According to GGA-PBE, vacancy-ordered double perovskite Br6Rb2Sn (space group Fm-3m) (on the lattice of K2SnBr6) has a polycrystalline shear modulus in the Voigt-Reuss-Hill approximation of 6.18 GPa, an E_Hill of 16.00 GPa, a C11 of 18.49 GPa, a C12 of 10.18 GPa and a C44 of 8.07 GPa. Measurements on unstrained Br6Rb2Sn (Fm-3m) find a C11 of 19 GPa (Brillouin scattering / ultrasonics), a C12 of 10.4 GPa (Brillouin scattering / ultrasonics) and a C44 of 8.4 GPa (Brillouin scattering / ultrasonics).
According to GGA-PBEsol, Cr3Fe3Ni2C2 (chromium iron nickel carbide) (space group P-4m2) (+1.6% uniaxial strain along [110]) (remark: doubtful) has a unit-cell parameter a of 3.743 angstrom, a cell length c of 7.458 angstrom, a ρ of 7.389 g/cm^3, an average nearest-neighbor distance of 2.011 angstrom, a minimum first-shell distance around Ni of 2.594 angstrom and a maximum first-shell bond length around nickel of 2.690 angstrom.
At the PBE+D3(BJ) level, Al4O3 (aluminum oxide) (space group P21/m) shows an average distance from the Al site to its first coordination shell of 2.052 angstrom.
According to GGA-PBE, intermetallic PtCoPd (space group I4mm) has a cell volume per atom of 14.1 Å³/atom.
According to r²SCAN, N2PbSe2W (space group P4mm) has a density of states within about 0.2 eV of the Fermi energy of 0.295 states/eV per atom.
According to GGA-PBEsol, W2MoSi6 (space group C222) (remark: without LO-TO splitting) has an ω_max(Γ) of 422 cm⁻¹.
At the PET-MAD-S 1.6+D3(BJ) (machine-learned potential) level, Ru4GeSi3 (space group R3) (+3.6% biaxial strain in the (11-20) plane) shows a cell volume per atom of 13.8 Å³/atom.
At the r2SCAN+D3(BJ) level, Br2CdF2K2 (space group P4/mmm) shows a hole effective mass (harmonic mean over directions) of 0.959 mₑ.
At the r²SCAN level, CN5Ta2Zr4 (space group P3m1) shows a formation energy of -1.26 eV/atom.
According to GGA-PBEsol, Ge4N8SiSn (space group C2/m) (remark: doubtful: it includes the strain energy of another functional's geometry) has a formation energy of -0.18 eV/atom.
According to optB86b-vdW, VAlO3 (vanadium aluminum oxide) (space group R-3) (-1.5% biaxial strain in the (0001) plane) has a total magnetic moment per atom of 0.40 Bohr magnetons per atom.
According to WC, a 2D sheet of BiGeSbSe4 (remark: doubtful) has an electron affinity χ of 4.92 eV.
According to GGA-PBEsol, CuGaW2O8 (copper gallium tungsten oxide) (space group P2) (+1.5% biaxial strain in the (100) plane) has a maximum first-shell bond length around copper of 2.199 angstrom and a relative change in the (100) interplanar spacing of -1.488 %.
According to DFT-LDA, HfSSe3V (space group P3m1) (no spin) (remark: doubtful: it includes the strain energy of another functional's geometry) has an energy relative to the ferromagnetically initialized configuration of -0.19 meV per V atom.
According to PBE+U, SeTeZn2 (space group P3m1) (remark: without LO-TO splitting) has an ω_max(Γ) of 198 cm⁻¹.
At the DFT-LDA level, GaAl4As5 (gallium aluminum arsenide) (space group Imm2) shows a K_0 of 75 GPa.
According to MACE-MPA-0 (machine-learned potential), C2K2O6Zn (space group R-3m) has a min. optical phonon freq. at Γ (imag. as negative) of 46.22 cm⁻¹.
At the MS2 level, MnS (manganese sulfide) (space group R-3m) shows a largest single-site spin moment (m_max) of 4.287 Bohr magnetons. In experiments on MnS (α, Fm-3m), the ordered moment is 5 μB (for Mn, low temperature, neutron diffraction).
At the PET-OMAD-S (machine-learned potential) level, ScAlN2 (scandium aluminum nitride) (space group P4/mmm) shows a polycrystalline shear modulus in the Voigt-Reuss-Hill approximation of 173.7 GPa, an E_Hill of 407.2 GPa, a C11 of 475.0 GPa, a C12 of 45.45 GPa, a C13 of 110.8 GPa and a C33 of 380.1 GPa.
At the SevenNet-0 (machine-learned potential) level, GeSiO4 (space group P-6m2) shows a cell volume per atom of 19.1 Å³/atom.
According to PW91, TaNbV2O10 (tantalum niobium vanadium oxide) (space group Amm2) (+3% biaxial strain in the (001) plane, other dimensions held) (remark: doubtful) has a hole effective mass (harmonic mean over directions) of 2.281 mₑ.
According to r²SCAN, Ca3Cl2Cu2O4 (space group I4/mmm) (+2.4% uniaxial strain along [001]) has a unit-cell parameter a of 3.828 angstrom, a cell length c of 22.05 angstrom, a ρ of 3.928 g/cm^3, an average nearest-neighbor distance of 2.234 angstrom, a minimum first-shell distance around Ca of 2.463 angstrom and a maximum first-shell bond length around calcium of 2.494 angstrom. Experiment gives unstrained Ca3Cl2Cu2O4 (I4/mmm) a = 3.863 Å (powder).
According to rev-vdW-DF2, FGa2Sb (space group P-6m2) has a unit-cell parameter a of 3.644 angstrom, a cell length c of 17.36 angstrom, a ρ of 4.662 g/cm^3 and an average nearest-neighbor distance of 2.437 angstrom.
At the PET-OMat-S (machine-learned potential) level, intermetallic LiCaGa (space group P-6m2) shows a polycrystalline shear modulus in the Voigt-Reuss-Hill approximation of 14.50 GPa, an E_Hill of 36.77 GPa, a C11 of 52.67 GPa, a C12 of 23.18 GPa, a C13 of 15.89 GPa and a C33 of 32.53 GPa.
According to LDA+SOC, HfMo3N4 (space group P-3m1) has a calculated bandgap energy of 0.00 eV.
According to DFT-LDA, Co3Ni2Si10 (space group C2/m) (-4.5% biaxial strain in the (001) plane) has a density of states within about 0.4 eV of the Fermi energy of 0.198 states/eV per atom.
At the GGA-PBEsol level, MgCuSn2H6 (magnesium copper tin hydride) (space group Amm2) shows a density of states within about 0.2 eV of the Fermi energy of 0.130 states/eV per atom.
According to rVV10, CoNi2Si6 (space group P-3m1) has a density of states within about 0.2 eV of the Fermi energy of 0.215 states/eV per atom.
At the r²SCAN level, TaNbN (tantalum niobium nitride) (space group P4/nmm) shows a formation energy of -0.81 eV/atom.
According to SCAN, L21 Co2GeNi has a density of states within about 0.2 eV of the Fermi energy of 0.727 states/eV per atom, a ⟨v_F⟩ of 3.320 10⁵ m/s, an electron spin polarization in an energy window around E_F of -51.95 % and a largest single-site spin moment (m_max) of 1.387 Bohr magnetons.
According to PET-OMat-S (machine-learned potential), Mg3Zn2Cd3Se8 (magnesium zinc cadmium selenide) (space group Pm) has a K_0 of 47 GPa.
According to GGA-PBE, NaAlO2 (space group R-3m) has a ρ of 2.963 g/cm^3, an average nearest-neighbor distance of 1.993 angstrom, a unit-cell parameter a of 2.933 angstrom, a cell length c of 18.50 angstrom and a mean Na-site bond distance (CN = 2) of 2.104 angstrom. Experimentally, NaAlO2 (β, Pna21) has a density of 2.693 g/cm³.